First-principles data

According to DFT (PBE), 4H-ZnS in P63mc has a volume of 20 Å³ per atom. When it is measured, the volume is 19.81 Å³/atom (4-layer polytype, diffraction).